Calculations on PbZrBa2O6 in P4/mmm with HSE06@PBE yield a calculated smallest direct gap of 1.842 eV.

In the lab, ZnS (P63mc) shows a band gap of 3.84 eV (6H). Calculations on 6H-ZnS with DFT (r2SCAN) yield a calculated smallest direct gap of 2.727 eV.

Calculations on cubic spinel In2CdO4 with DFT-PBE yield a calculated smallest direct gap of 0.979 eV.

With DFT-PBEsol, we obtain for AlPSe4 in I222 a calculated smallest direct gap of 1.394 eV.

With GW (G0W0 from PBE), we obtain for ScVAs2Br2 in Pm a calculated smallest direct gap of 1.011 eV.

When SnPb2Se3 (alloy, Fm-3m) is measured, the band gap is 0.1 eV (film, doped, 2 K, infrared Landau-level magneto-spectroscopy). Calculations on SnPb2Se3 in P-3m1 with DFT (LDA) (remark: doubtful: the gap is so narrow that the bands may be crossed or inverted) yield a calculated smallest direct gap of 0.027 eV.

With HSEsol, we obtain for PtZrGe in F-43m a calculated smallest direct gap of 2.408 eV.

Calculations on Zn3Mg3SSe5 in Cm (+2.25% isotropic strain within the (001) plane) with HSE06@PBE yield a calculated smallest direct gap of 2.424 eV.

In the lab, unstrained SiC (cubic, F-43m) shows a smallest direct gap of 6.0 eV (300 K). With GW (G0W0 from PBEsol), we obtain for 4H-SiC (+1.5% isotropic strain within the (0001) plane) a calculated smallest direct gap of 4.348 eV.

Experiment gives unstrained SiO2 (P42/mnm) an optical gap of 8.75 eV (single crystal, 290 K, optical absorption threshold). With HSE06@PBE, we obtain for SiO2 in P6_222 (-0.75% isotropic strain within the (10-10) plane) a calculated smallest direct gap of 7.683 eV.

Calculations on AlSc4N5 in R-3m with DFT-PBE (remark: doubtful: the gap is so narrow that the bands may be crossed or inverted) yield a calculated smallest direct gap of 1.294 eV.

With r²SCAN+D3(BJ), we obtain for ZnMgS2 in R3m a calculated smallest direct gap of 3.068 eV.

With PBE0@PBE, we obtain for Ga2SeS in R3m (+2.25% [1-100]/[0001] shear strain) a calculated smallest direct gap of 2.506 eV.

Calculations on Y2PF3 in Cmmm (at 6 GPa) with DFT-PBEsol yield a calculated smallest direct gap of 0.818 eV.

Calculations on Sc2GeSiO7 in Cm with PBEsol0 yield a calculated smallest direct gap of 7.188 eV.

With DFT-PBEsol, we obtain for CsAuBr2Cl in Cm a calculated smallest direct gap of 0.334 eV.

With DFT (r2SCAN), we obtain for SnNa4S4 in P-42_1c (+1% [110] uniaxial strain) a calculated smallest direct gap of 2.561 eV.

With DFT-PBE, we obtain for LiCs2SbCl6 in P4/mmm a calculated smallest direct gap of 0.265 eV.

Calculations on InYAg2Te4 in I-4 with PBE0@PBE yield a calculated smallest direct gap of 2.592 eV.

As measured, unstrained TiSrO3 (perovskite, I4/mcm) has a band gap of 3.26 eV (single crystal, 3 K, optical absorption). With hybrid DFT (HSE06), we obtain for TiSrO3 in I4/mcm (same cell size and shape as SrZrO3) a calculated smallest direct gap of 2.853 eV.

With HSE06@PBE, we obtain for GeSi5 in Imm2 (at p = 6 GPa) a calculated smallest direct gap of 1.554 eV.

Experimentally, unstrained VLi3O4 (Pmn21) has an optical gap of 3.87 eV (single crystal, UV-visible transmission edge). With B3LYP, we obtain for γ-VLi3O4 (-1.5% [001] uniaxial strain) a calculated smallest direct gap of 5.790 eV.

Calculations on SnSi5C6 in P3m1 ([1-100] axis strained by -3%, remaining dimensions unchanged) with HSE06@PBE yield a calculated smallest direct gap of 3.251 eV.

With DFT-PBE, we obtain for NbTaLi2O6 in R-3 (-1% isotropic strain within the (0001) plane) a calculated smallest direct gap of 3.033 eV.